Simulation summary

crystal  space group  experiment  theory  result
Cs1 Hf3 S6 Sc1 Te2  P-3m1, #164  -  HSE  calculated minimum vertical gap between the valence and conduction bands 1.19 eV
Na8Th3ZrTe12  C2  -  r²SCAN  calculated minimum vertical gap between the valence and conduction bands 1.60 eV
O5 Ta2  I4/mmm, #139  O5 Ta2 (Amm2): band gap 4.0 eV (powder, diffuse reflectance); O5 Ta2 (phase not stated): band gap 3.9 eV  HSE  calculated minimum vertical gap between the valence and conduction bands 2.99 eV; bandgap calculated with spin–orbit coupling (SOC) 2.50 eV
Ca3 O13 Sr2 V3  P6₃/m, #176  -  r2SCAN+U  calculated minimum vertical gap between the valence and conduction bands 2.09 eV
Ba1 Be1 F4 O2 Si1  P2₁, #4  -  HSE  calculated minimum vertical gap between the valence and conduction bands 7.59 eV
ZnSn(BO3)2  R-3  -  r2SCAN+rVV10  calculated minimum vertical gap between the valence and conduction bands 4.36 eV
Cu1 F6 Mg1  P-1, #2  -  HSE  calculated minimum vertical gap between the valence and conduction bands 1.90 eV
NaCl-type MgSe  -  MgSe (zinc blende, F-43m): band gap 4.05 eV (300 K)  HSE  calculated minimum vertical gap between the valence and conduction bands 3.59 eV